DFT results

Task: estimate the PET-MAD-S 1.6 (machine-learned potential) result for AlSbP2F2 (space group P2/m).
Answer: bulk elastic modulus 56 GPa

Q: What does DFT (PBEsol) give for La3YTi4O12 (space group Im-3m)?
A: The average volume per atom is 11.8 Å^3/atom.

Task: estimate the GLLB-SC result for ZrTi2GeO8 (space group P2) (+3% strain along the [010] axis, no transverse cell relaxation).
Answer: calculated energy gap 4.80 eV

Q: What does HSE06@PBE give for Li2NbBiO6 (space group R-3) (+2.25% equibiaxial strain in (0001), other strain components zero)?
A: The calculated smallest direct gap is 2.687 eV.

Experiment gives CsCuCl3 (perovskite) an optical gap of 2.2 eV (film, direct, UV-Vis Tauc plot).
Task: estimate the DFT (PBEsol) result for high-temperature hexagonal CsCuCl3 (space group P63/mmc).
Answer: calculated energy gap 0.00 eV

Task: estimate the DFT (PBEsol) result for GaAlO3 (space group R3m) (under biaxial strain of +1.6% in the (11-20) plane).
Answer: effective mass of electrons 0.28 m₀

Task: estimate the DFT-LDA result for ThAu2 (space group P6/mmm) (remark: without LO-TO splitting).
Answer: highest Γ-point phonon frequency 150 cm-1

Task: estimate the SCAN result for Ti2Co2NiSi4 (space group P3m1).
Answer: average DOS within approximately ±0.2 eV of the Fermi level 0.474 states/eV per atom

Task: estimate the DFT (PBEsol) result for Ga2AlN3 (space group P63mc).
Answer: bulk elastic modulus 193 GPa

Task: estimate the CHGNet 0.3.0+D3(BJ) (machine-learned potential) result for SnSiO4 (space group Cmmm) (-0.8% biaxial strain in the (100) plane).
Answer: average volume per atom 9.9 Å^3/atom

Q: What does DFT (PBEsol) give for CdCoO2 (space group P-4m2) (remark: not the ground state)?
A: The average volume per atom is 13.4 Å^3/atom.

Task: estimate the rVV10 result for TiSTe (space group P-6m2).
Answer: average volume per atom 23.4 Å^3/atom

When unstrained ZrS (P4/nmm) is measured, the volume is 19.88 Å³/atom (diffraction).
Task: estimate the DFT (r2SCAN) result for ZrS (space group P4/nmm) (+2% biaxial strain in the (100) plane).
Answer: average volume per atom 18.3 Å^3/atom

Task: estimate the MACE-MPA-0+D3(BJ) (machine-learned potential) result for LiCl (space group P63mc).
Answer: elastic constant C44 7.75 GPa

Task: estimate the DFT (r2SCAN) result for SrGa2Se4 (space group Cccm) (under biaxial strain of +1.2% in the (010) plane).
Answer: average volume per atom 27.7 Å^3/atom

Q: What does PBE+U give for GdCo4B4 (space group P42/nmc)?
A: The largest local magnetic moment (spin contribution) is 6.870 Bohr magnetons.

Q: What does DFT (PBEsol) give for In6AlP5As2 (space group R3m)?
A: The harmonic mean of the directional hole effective masses is 0.101 m₀.

Q: What does GFN1-xTB (tight binding) give for ordered WS0.5Se1.5 (space group P3m1) ([1-100] axis strained uniaxially by +1.5%)?
A: The average volume per atom is 18.5 Å^3/atom.

Q: What does DFT (PBEsol) give for KCaZrBiO6 (space group F-43m) (remark: doubtful)?
A: The harmonic mean of the directional hole effective masses is 1.355 m₀.

Task: estimate the r2SCAN+rVV10 result for MoSSe (space group P-3m1).
Answer: calculated smallest direct gap 1.621 eV

Q: What does DFT (PBE) give for In3Al2NSb4 (space group R3m)?
A: The average DOS within approximately ±0.2 eV of the Fermi level is 0.110 states/eV per atom.

Task: estimate the DFT (r2SCAN) result for Nb3HfO8 (space group Imm2).
Answer: average DOS within approximately ±0.4 eV of the Fermi level 0.257 states/eV per atom and energy per atom referenced to the Cmmm atomic arrangement -49.26 meV per atom

Task: estimate the r2SCAN+D4 result for GaBSb2 (space group P-4m2).
Answer: average volume per atom 23.0 Å^3/atom

Q: What does DFT (PBE) give for Fe4Co3Ni (space group Cmmm)?
A: The net spin moment is 2.07 μ_B/atom.

Task: estimate the PET-OMat-S (machine-learned potential) result for In6PNAs4 (space group Pmm2) (under biaxial strain of -1.2% in the (001) plane).
Answer: strain-induced change in total energy 1.710 meV per atom and direction-averaged in-plane stress σip (positive for tension) -0.895 GPa

Q: What does DFT (PBEsol) give for Zr2NbHfSi4 (space group Pm)?
A: The average DOS within approximately ±0.2 eV of the Fermi level is 0.405 states/eV per atom.

Task: estimate the DFT (PBEsol) result for Hf3Zr3Ti2O16 (space group C2) (under biaxial strain of -1% in the (010) plane).
Answer: calculated energy gap 3.29 eV

Q: What does SevenNet-l3i5 (machine-learned potential) give for Ti7NiSi8 (space group Cm)?
A: The average volume per atom is 14.7 Å^3/atom.

Task: estimate the PW91 result for Co2OS (space group P-4m2) (ferromagnetic order).
Answer: average DOS within approximately ±0.4 eV of the Fermi level 1.046 states/eV per atom, electron spin polarization in an energy window around EF -60.85 % and largest local magnetic moment (spin contribution) 0.865 Bohr magnetons

Task: estimate the DFT (PBE) result for La2NiGe3 (space group P6/mmm).
Answer: formation energy per atom -0.81 eV/atom

Task: estimate the DFT (PBEsol) result for TaMnRhAl (space group F-43m) (remark: doubtful: the gap is so narrow that the bands may be crossed or inverted).
Answer: calculated smallest direct gap 0.266 eV

As measured, AlPO4 (P3221) has a volume of 12.88 Å³/atom (298 K, diffraction).
Q: What does PW91 give for cristobalite-type AlPO4 (space group I-4)?
A: The average volume per atom is 14.9 Å^3/atom.